r2SCAN+D3(BJ) predicts that AgH<sub>4</sub>MoNSe<sub>4</sub> (I-4) has a computed E<sub>g</sub>^dir of 1.344 eV.

TASK predicts that CsSrTlI<sub>6</sub> (P312) has a computed E<sub>g</sub>^dir of 1.566 eV.

HISS gives ZrSnO<sub>4</sub> (Cmmm) (at 8 GPa) a computed E<sub>g</sub>^dir of 5.264 eV.

As measured, AgGaSe2 (chalcopyrite, I-42d) has a band gap of 1.83 eV (300 K). GW (G0W0@HSE06) gives AgGaSe<sub>2</sub> (P-4m2) a computed E<sub>g</sub>^dir of 1.261 eV.

As measured, HfO2 (monoclinic, P21/c) at ambient pressure has a smallest direct gap of 5.61 eV (powder, 300 K, diffuse reflectance). HSE06 predicts that rutile HfO<sub>2</sub> (at 2.5 GPa) has a computed E<sub>g</sub>^dir of 5.691 eV.

r2SCAN+D3(BJ) gives LaBiO<sub>2</sub>Se (P2<sub>1</sub>/m) a computed E<sub>g</sub>^dir of 2.883 eV.

DD-r2SCANH+SOC gives BaZnOSe (P6<sub>3</sub>mc) a computed E<sub>g</sub>^dir of 3.667 eV.

DD-PBE0+SOC gives LiYBr4 (C2/m) a computed E<sub>g</sub>^dir of 5.481 eV.